Computed values

GGA-PBE run on ordered In0.5Ga0.5As0.5Sb0.5 (Pmm2) finished: bulk modulus = 46 GPa
MACE-MPA-0 (machine-learned potential) run on B2NP (P3m1), -0.5% axial strain in the [1-100] direction finished: energy relative to the unstrained cell = 0.150 meV/atom, uniaxial stress, positive in tension = -1.079 GPa
revTPSS run on SrEu2P2O8 (R-3m) finished: largest spin moment on one atom = 6.548 μB
PBE+U run on BaMn2Nb2O9 (Cmc21) finished: lattice constant a = 24.33 Å, lattice constant b = 5.695 Å, lattice constant c = 5.597 Å
r²SCAN run on cubic perovskite MgAgF3 (Pm-3m), lattice fixed to that of NaMgF3 finished: theoretical band gap = 2.61 eV
GGA-PBEsol run on PtNiGeSi (Pmn2_1) finished: energy of formation = -0.54 eV per atom
GGA-PBEsol run on ScInO3 (R32), +2% biaxial strain in the (0001) plane finished: volume = 12.4 Å³ per atom
LDA run on CdS5 (Pmn2_1) (remark: doubtful: it includes the strain energy of another functional's geometry) finished: energy of formation = -0.08 eV per atom
GGA-PBE run on CdZnSSe (Cm), +3% biaxial strain in the (010) plane finished: mean electron mass = 0.09 electron masses
GLLB-SC run on ordered Al0.5In0.5GaO3 (P-3m1), (0001) biaxial strain, ε = +0.5% finished: theoretical smallest direct gap = 4.352 eV
PET-OMAD-S (machine-learned potential) run on Sc2Pt3Si2 (Pbam) finished: volume = 15.8 Å³ per atom [measured: volume = 15.87 Å³/atom (298 K, diffraction)]
r²SCAN run on Zr2CB (P4/mmm) finished: theoretical band gap = 0.00 eV